Simulation summary

r²SCAN predicts that Ga substituting for Cu (Ga<sub>Cu</sub>) in CuFrF<sub>3</sub> in I4/mcm (substituted fraction x = 1/6) has a substitution energy of -3.63 eV.
HSE12s gives P substituting for N (P<sub>N</sub>) (site 2 of 2) in InHf<sub>4</sub>N<sub>3</sub> in P6<sub>3</sub>/mmc (substituted fraction x = 1/18) a density of states within about 0.4 eV of the Fermi level of 0.205 states/eV per atom.
MGGAC predicts that SnYCsCl<sub>6</sub> in P312 (remark: doubtful) has a mean electron mass of 2.56 m_e.
r²SCAN predicts that a neutral Pt-on-Sc antisite defect (Pt<sub>Sc</sub>) in Pt<sub>3</sub>Sc<sub>2</sub>Mg<sub>2</sub> in R-3m (simulation box of 49 atoms) has a density of states within about 0.4 eV of the Fermi level of 0.441 states/eV per atom.
HISS predicts that the (100) facet of GaZn<sub>2</sub>AgO<sub>4</sub> in I-42m (7.2 Å slab) (remark: doubtful: it includes the strain energy of another functional's geometry) has a surface energy of 1.31 J/m2.
MACE-MPA-0 (machine-learned potential) predicts that Ni substituting for Pt (Ni<sub>Pt</sub>) in GaIn<sub>8</sub>Pt<sub>3</sub> in Pm-3m (substituted fraction x = 1/6) has a substitution energy of 1.16 eV.
HSE predicts that the (001) facet of Ga<sub>2</sub>NiCa in Cmcm (17.2 Å slab) has a computed band gap of 0.00 eV.
r²SCAN predicts that the (001) facet of BiYO<sub>4</sub> in P2/c (10.9 Å slab) has a computed smallest direct gap of 1.527 eV.
r²SCAN gives a neutral In vacancy (V<sub>In</sub>) in In<sub>2</sub>CoSc<sub>3</sub> in P4/mmm (simulation box of 24 atoms) a density of states within about 0.4 eV of the Fermi level of 0.469 states/eV per atom, a spin polarisation near the Fermi level of -2.07 %, a net spin moment of the cell of 1.846 μB and a largest spin moment on one atom of 1.591 μB.
HSE gives Hf<sub>2</sub>Se<sub>3</sub> in C2/c a computed band gap of 0.00 eV.
DFT-LDA predicts that CuLa<sub>4</sub>O<sub>7</sub> in C2/m (remark: doubtful: it includes the strain energy of another functional's geometry) has an energy of formation of -3.32 eV/atom.
r²SCAN predicts that a neutral Al vacancy (V<sub>Al</sub>) (2-fold site) in Al<sub>3</sub>Co in P4<sub>2</sub>/mnm (32-atom supercell, Al-rich conditions) has a defect formation energy of 1.23 eV.
PET-OMat-S (machine-learned potential) gives C substituting for B (C<sub>B</sub>) in Pt<sub>3</sub>B in P6<sub>3</sub>22 (substituted fraction x = 1/6) a substitution energy of 2.07 eV.
HSE predicts that a neutral S vacancy (V<sub>S</sub>) (site 4 of 4) in HgCdSSe in Cm (simulation box of 32 atoms) has a mean outward shift of the defect site's first shell of neighbours of -0.127 Å and a largest shift of a host atom of 0.815 Å.
HSEsol predicts that the (100) surface of CsAgBiCl6 in C2 (3.6 Å film) (remark: doubtful: the cells may differ in a second way, such as a distortion that only some of them made, so their differences needn't come from the stated change) has a work function of 6.38 eV.
MS1 predicts that a (100) thin film of Y<sub>5</sub>P<sub>4</sub>S (film thickness ~9 Å, {310}-oriented with respect to the parent cubic axes) has a work function of 3.24 eV.
optB88-vdW gives Pd<sub>3</sub>Ni<sub>5</sub>B<sub>4</sub> in Cm (remark: doubtful: it includes the strain energy of another functional's geometry) an energy of mixing from Pd2B and Ni2B in the Pnnm structure of 74.22 meV/atom.
DFT-LDA gives neutral H in an interstitial position (H<sub>i</sub>) in RhNb<sub>7</sub> in R-3m (simulation box of 32 atoms) a density of states within about 0.4 eV of the Fermi level of 0.848 states/eV per atom.
HSE gives CrTaP in P-62m a density of states within about 0.4 eV of the Fermi level of 0.359 states/eV per atom and a largest spin moment on one atom of 0.012 μB.
r²SCAN gives Al substituting for Ga (Al<sub>Ga</sub>) in Ga<sub>2</sub>Sc<sub>5</sub>Te in Fmmm (substituted fraction x = 1/8) a substitution energy of 0.65 eV.
GGA-PBEsol predicts that Al<sub>2</sub>In<sub>3</sub>PAs<sub>4</sub> in Imm2 (remark: without LO-TO splitting) has a top optical phonon of 382 cm-1.
r²SCAN predicts that the (001) facet of low-temperature orthorhombic NaCN in Pmmn (19.4 Å slab) has an ionization energy of 7.45 eV.
GGA-PBEsol predicts that a neutral Al interstitial in AgAl7 in R-3m (32-atom cell) has a density of states within about 0.4 eV of the Fermi level of 0.337 states/eV per atom.
GGA-PBEsol gives HfZnN<sub>2</sub> in I-42d a shear modulus (Hill average) of 48.63 GPa, a Young's modulus (Hill average) of 132.0 GPa, an elastic constant C11 of 183.0 GPa, an elastic constant C12 of 131.1 GPa and an elastic constant C13 of 136.5 GPa.
r²SCAN gives Ti substituting for Mn in MnFe2Al in Fm-3m (1 in 8) (remark: not the ground state; doubtful) a substitution energy of -0.89 eV.
GGA-PBEsol predicts that the (110) facet of Ga<sub>4</sub>CoSc<sub>5</sub> in P4/mmm (6.8 Å slab) (remark: doubtful) has a net moment of 0.00 μB/atom.
HSE gives the (11-20) surface of HgZnS2 in R3m (4.0 Å film) an ionization energy of 6.50 eV.
PET-MAD-S 1.6 (machine-learned potential) predicts that the (010) facet of PdCaGe in P2<sub>1</sub>/c (11.4 Å slab) has a surface energy of 1.11 J/m2.
r²SCAN predicts that Mn<sub>3</sub>N<sub>2</sub> in I4/mmm has a density of states within about 0.4 eV of the Fermi level of 0.304 states/eV per atom and a largest spin moment on one atom of 3.541 μB. In experiments on it, the ordered moment is 3.4 μB (for Mn, 11 K, neutron powder diffraction).
r²SCAN gives Mn substituting for Cu (site 2 of 2) in Rb2Cu2TiTe4 in C222 (1 in 8) a computed widest gap near the Fermi level of 0.506 eV and a computed gap between filled and empty levels of 0.231 eV.
HSE gives the (001) surface of Mg2YPd in Cmcm (16.5 Å film) a density of states within about 0.2 eV of the Fermi level of 0.399 states/eV per atom.
r²SCAN gives Re substituting for Sc in rock-salt ScS in Fm-3m (1 in 16) a density of states within about 0.4 eV of the Fermi level of 0.492 states/eV per atom.